Simulation summary

| crystal | space group | system | method | remark | result | lab value |
|---|---|---|---|---|---|---|
| K3ClI2 | C2/m | neutral iodine monovacancy, (11-20) biaxial strain ε = +2.4% (indexed on the ordered crystal's axes), 24 atoms per cell | LDA | doubtful: the moment doesn't fit the electron count, so bands are partly filled on this k-mesh | total spin moment ms of the cell 0.778 μ_B; maximum spin magnetic moment on a single atom 0.146 μ_B | - |
| WSeTe | P-6m2 | neutral antisite selenium on the tungsten sublattice (next to 6 Se), 24-atom supercell | PBE+D3(BJ) | - | mean outward displacement of first-shell atoms from the defect site 0.098 Å; largest displacement of a host atom 0.164 Å | - |
| NiCuAg | Cmcm | - | PBEsol | - | volume 13 A^3/atom | - |
| LiIr | P-6m2 | - | RPBE | - | DOS within ~0.2 eV of EF 0.635 states/eV per atom | - |
| TaAsP | C2/m | (010) surface, 8.3 Å film | r²SCAN | - | average nearest-neighbor distance 2.441 Å; separation of the film's two opposite outermost atomic planes 6.878 Å; minimum interatomic distance 2.194 Å | - |
| InGaAlP3(010) surface | Imm2 | 8.0 Å thick film | r²SCAN | - | calculated minimum direct band gap 1.896 eV | - |
| MgCdPCl | I212121 | germanium-on-phosphorus substitution, on 1 of 8 sublattice sites | PBE | - | total spin moment ms of the cell 1.004 μ_B; maximum spin magnetic moment on a single atom 0.271 μ_B | - |
| NbWS4 | - | V substituting for Nb in a sheet, 1 in 6 | GFN1-xTB (tight binding) | - | DOS within ~0.4 eV of EF 0.574 states/eV per atom | - |
| In2GaP2As | Imm2 | (010) surface, 12.3 Å film | LDA | doubtful: it includes the strain energy of another functional's geometry | surface energy per unit area 0.8 J/m2 | - |
| Ni6CdHg2Pb3 | P-6m2 | - | PBEsol | doubtful: it includes the strain energy of another functional's geometry | ΔEf 0.0 eV/atom | - |
| TiMoN2 | P-6m2 | - | LDA | - | DOS within ~0.2 eV of EF 0.569 states/eV per atom; average band velocity magnitude at EF 2.775 10⁵ m/s | - |
| Ge2SiC | R3m | (11-20) surface, 5.3 Å film | LDA | - | E_vac − EF 4.7 eV | - |
| beta-LiAsSe2(010) surface | - | 5.4 Å thick film | HSE06+D3(BJ) | - | calculated bandgap 1.7 eV | bulk LiAsSe2 (Cc): optical gap = 1.06 eV (at an unstated temperature) |
| W2NiCuAl4 | P4/mmm | neutral Ni vacancy, 32-atom cell | PBEsol | - | mean outward displacement of first-shell atoms from the defect site 0.000 Å; largest displacement of a host atom 0.008 Å | - |
| WSSe | P-3m1 | ultrathin sheet, 3-layer | PBE+D3(BJ) | - | energy of cleavage 0.6 J/m2 | - |
| ZrMo2N3(010) surface | Cmc21 | 7.5 Å thick film | MACE-MPA-0 (machine-learned potential) | - | surface energy per unit area 1.5 J/m2 | - |
| RuB2-type osmium diboride | - | - | PBE | - | DOS within ~0.4 eV of EF 0.221 states/eV per atom | - |
| tantalum ditelluride | P63mc | ultrathin sheet, 1L | PBE+D3(BJ) | - | E_vac − EF 4.9 eV | - |
| AuInSn(11-20) surface | R-3m | 9.3 Å thick film | r2SCAN+SOC | doubtful | DOS within ~0.2 eV of EF 0.301 states/eV per atom | - |
| PtPd5Si3 | Cm | neutral palladium monovacancy (site 3 of 3), 27-atom supercell, referenced to the pure elements | PET-OMAD-S (machine-learned potential) | - | E_f 1.4 eV | - |
| WReO6 | P4/mmm | niobium-on-rhenium substitution, on 1 of 4 sublattice sites | PBEsol | doubtful | energy of substitution -3.0 eV | - |
| TaNbN2 | P-6m2 | - | rVV10+SOC | - | ΔEf -1.2 eV/atom | - |
| WMo2Si6 | - | (001) surface slab, ~10 Å thick ({100} of the parent tetragonal lattice), outermost Mo replaced by Nb | AM05 | - | calculated bandgap 0.0 eV | - |
| MoSiC2 | P3m1 | aluminum-on-silicon substitution (site 2 of 2), on 1 of 8 sublattice sites | r²SCAN | - | energy of substitution 0.5 eV | - |
| Al2PAs | P-4m2 | - | SevenNet-l3i5 (machine-learned potential) | - | volume 22 A^3/atom | - |
| Pb3SnO4 | Pm | ultrathin sheet, 2-layer | PBE0@PBE | doubtful | electron affinity (EA) 2.8 eV | - |
| magnesium sulphide | - | (001) surface slab, about 10 Å thick, with cadmium in place of the outermost magnesium | PBE | - | ionization energy 4.8 eV | - |
| MoSn2S6 | R-3 | ultrathin sheet, 2-layer | LDA | doubtful: the cells may differ in a second way, such as a distortion that only some of them made, so their differences needn't come from the stated change | E_vac − EF 6.0 eV | - |
| Si2CGe | R3m | arsenic-on-germanium substitution, on 1 of 7 sublattice sites | PBE | - | length of lattice vector a 3.451 Å; unit-cell parameter c 17.87 Å; ⟨d⟩ from the doped site to its 4 NNs 2.344 Å; relative change in volume per atom 0.580 % | - |
| AlGaSb2 | P-4m2 | - | PBE | - | volume 30 A^3/atom | - |
| zinc aluminum selenide | C2 | - | PBEsol+D3 | - | volume 23 A^3/atom | ZnAl2Se4 (I-4): volume = 23.58 Å³/atom (diffraction) |
| YLuCl6 | C2 | - | PBE+D3(BJ) | doubtful | me* 1.24 m₀ | - |